Simulation summary

We ran r2SCAN meta-GGA on the Ba3CaGa3 (21-30) surface (P63/mmc, hexagonal) and found that its work function φ is 2.45 eV. When the CaPb3 (221) surface (Pm-3m, cubic) is calculated with r2SCAN meta-GGA, the γ_surf is 0.51 J/m^2. We ran the bands' velocities (r²SCAN, with PBEsol's spin-orbit correction) on HfIr2 (Cmmm, orthorhombic) (spin-orbit: if heavy) and found that its plasma frequency ωp (r²SCAN, with any spin-orbit correction) is 4.80 eV. When K2MgSnTe4 (I-42m, tetragonal) is calculated with r²SCAN+rVV10, the crystal density is 4.50 g/cm^3, the energy above the convex hull of competing phases is -26 meV/atom and the E_coh is 3.06 eV per atom. We ran r²SCAN, with independent particles on ThCr2Si2-type KNi2Se2 and found that its film extinction coefficient at 248 nm is 1.26 and its n (film, λ = 248 nm) is 2.26. When ZrTaC2 (R-3m, rhombohedral) is calculated with anisotropic Eliashberg theory in PBEsol, the Tc (aniso. Eliashberg) is 2.6 K. We ran r2SCAN meta-GGA on TiGeSi (C2/c, monoclinic) and found that its G-modulus is 106 GPa and its Young's modulus is 251 GPa. We ran Boltzmann equation in r²SCAN+rVV10 on rhombohedral Al4C3 and found that its proportion of κL due to wave-like phonon tunnelling at 300 K (Boltzmann equation, r2SCAN) is 1.16 %, its anisotropy factor κ_lat(max)/κ_lat(min) at T = 300 K from the BTE with the r2SCAN meta-GGA is 1.02, its lowest directional κL at 300 K (r2SCAN, phonon BTE) is 28.79 W/m-K, its mean relative phonon linewidth at 300 K (BTE, r2SCAN) is 1.17 % and its lattice thermal conductivity (κxx + κyy + κzz)/3 at 300 K (r2SCAN, BTE) is 29.26 W/m-K. When fcc Ga is calculated with DFT (PBEsol), the cell volume per atom is 17.7 Å^3/atom. When Ga (Cmcm) is measured, the volume is 18.68 Å³/atom (257 K, diffraction). We ran r2SCAN meta-GGA on Y3ScO6 (Ia-3, cubic) and found that its ε∞ (r2SCAN) is 3.89. When La4Ti3O12 (R-3) is calculated with r2SCAN meta-GGA, the electronic dielectric constant is 5.50, the min ω_opt(Γ) is 86 cm^-1, the maximum phonon frequency ω_max at Γ (with NAC) is 755 cm^-1 and the mean polar phonon frequency is 131 cm^-1. We ran r²SCAN+rVV10 on SrMgF4 (Cmc21, orthorhombic) and found that its crystal density is 3.99 g/cm^3, its energy above the convex hull of competing phases is 16 meV/atom and its E_coh is 5.27 eV per atom. Measurements on SrMgF4 (Cmcm) find a density of 3.9 g/cm³ (X-ray density, X-ray powder diffraction).